Formula & Space group & System & Method & Remark & Computed band gap E_g [eV] & observed \\
\hline
S4TaTl3 & I-43m, cubic & - & PBE0 & - & 3.96 & optical gap 2.6 eV (optical transmittance edge) \\
Tl2Hg3Te4 & C2/c & on the r2SCAN+rVV10 structure & PBE0 & - & 1.91 & optical gap 0.9 eV (at an unstated temperature) \\
KGaSnSe4 & I222 & on the r2SCAN+rVV10 structure & DFT-HSE06 & - & 2.60 & KGaSnSe4 (γ, cubic, Pa-3): band gap 2.1 eV \\
ThOS & P4/nmm & - & HSEsol & - & 1.83 & optical gap 2.22 eV (at an unstated temperature, by optical absorption, on a single crystal) \\
KAsSe2 & Cc & on the r2SCAN+rVV10 structure & G₀W₀@HSE06 & - & 3.04 & - \\
Ru2Si3 & Pbcn & - & HSEsol & - & 1.09 & band gap 0.7 eV (orthorhombic, resistivity vs temperature) \\
Cs2Hg3I8 & Cm & - & revPBE & it relaxed far from the starting structure & 1.98 & - \\
ilmenite NiTiO3 & R-3 & on the r2SCAN+U structure & mBJ & - & 3.27 & - \\
strontianite (CO3Sr) & Pnma, orthorhombic & - & optB86b-vdW & - & 4.45 & - \\
CaCuO7P2 & P21/c, monoclinic & - & revPBE+D3 & - & 0.90 & - \\
I2O6Pd & Pbca, orthorhombic & cell and ions relaxed in r2SCAN+rVV10 & r²SCAN0 & - & 3.91 & - \\
layered perovskite O4Sr2Ti & - & structure relaxed at the r²SCAN level & r²SCAN0 & - & 4.57 & optical gap 3.46 eV (from a Tauc plot for an indirect gap, at an unstated temperature, by diffuse reflectance, on a powder) \\